Simulation summary

Crystal	Symmetry	Method	Volume per atom [Å^3/atom]	experiment
Nb4VO12	P1	r2SCAN+U	12.6	-
Tm7IrS5	Cmc21	r2SCAN meta-GGA	21.2	-
MnIn8(PF6)7F6	P1	r2SCAN meta-GGA	14.9	-
gold diantimonide (AuSb2)	Pa-3	r2SCAN meta-GGA	25.4	volume = 24.60 Å³/atom (diffraction)
La3Cu4Ge4	Immm	r2SCAN+rVV10	20.0	-
CuHg2AlTe4	Pmn2_1	r2SCAN+rVV10	30.6	-
β-lanthanum	-	r2SCAN meta-GGA	36.9	volume = 37.13 Å³/atom (diffraction)
SrNi2As2	I4/mmm	r2SCAN+rVV10	17.8	-
antiperovskite Mn3SnN	Pm-3m	r2SCAN meta-GGA	13.9	-
AgMg3O4	Pm-3m	r2SCAN meta-GGA	10.2	-
Tl3F5	Pnma	r2SCAN meta-GGA	17.5	-
Y6MnBi2	P-62m	r2SCAN+rVV10	28.8	-